Benchmark for K2Cd2O3 (P21/c)

### Volume
| source | value | notes |
|---|---|---|
| measured | 18.24 Å³/atom | diffraction |
| DFT-PBEsol | 18.13 Å³/atom | calculated |
| DFT-r2SCAN | 18.19 Å³/atom | calculated |
| DFT-PBE | 19.01 Å³/atom | calculated |
| MACE-MPA-0 (machine-learned potential) | 19.25 Å³/atom | calculated |
| PBE+D3(BJ) | 18.54 Å³/atom | calculated |
| DFT-HSE06 | 18.39 Å³/atom | calculated |
| r2SCAN+rVV10 | 17.85 Å³/atom | calculated |